According to GGA-PBE, TiPdSi2 [Pmn21] has a formation energy of -0.5 eV per atom.
According to MACE-MPA-0 (machine-learned potential), TiNbO4 [P21/c] has a formation energy of -2.9 eV per atom.
According to GGA-PBEsol, the (11-20) surface plane of ilmenite-type lithium niobate [No. 148] (film thickness 10.4 Å) has a mean distance to the nearest neighbour of 1.893 Å, a distance between the film's outermost nuclei of 10.74 Å and a shortest distance between two atoms of 1.777 Å.
At the GGA-PBEsol level, the (111) surface plane of L12 PrPt<sub>3</sub> (film thickness 4.7 Å) shows a density of states within about 0.2 eV of the Fermi level of 2.940 states/eV per atom, a spin polarisation near the Fermi level of 72.82 % and a largest spin moment on one atom of 1.752 μB.
At the GGA-PBEsol level, Hf<sub>4</sub>Zr<sub>2</sub>TiIrSi<sub>8</sub> [No. 6] shows a volume of 16 Å³ per atom.
At the GGA-PBE level, Co incorporated on the Pd sublattice in pyrite-type palladium diselenide (25% Co-doped) shows a lattice constant a of 6.154 Å, a mean distance from the doped site to its 6 nearest neighbours of 2.431 Å and a change in volume per atom of -5.455 %.
According to r²SCAN, MnCo [P-6m2] has a density of states within about 0.2 eV of the Fermi level of 1.276 states/eV per atom and a mean Fermi velocity of 3.211 10⁵ m/s.
According to GGA-PBEsol, silicon carbide [No. 194] has a volume of 8 Å³ per atom. Experiment gives SiC (24-layer polytype, R3m) a volume of 10.37 Å³/atom (diffraction).